DFT results

With r2SCAN+D3(BJ), we obtain for ordered HfS<sub>1.5</sub>Se<sub>0.5</sub> (space group P2<sub>1</sub>/m) a V/N of 23.2 Å³ per atom. With SevenNet-l3i5+D3(BJ) (machine-learned potential), we obtain for CaAgTeCl (space group C2/m) a V/N of 26.1 Å³ per atom. With hybrid DFT (HSE06), we obtain for Cs<sub>3</sub>K<sub>3</sub>Te<sub>2</sub>SSe<sub>3</sub> (space group R3) a V/N of 43.2 Å³ per atom. Calculations on rubidium superoxide (space group C2/c) with DFT (r2SCAN) yield a V/N of 18.9 Å³ per atom. As measured, RbO2 (I4/mmm) has a volume of 21.23 Å³/atom (diffraction).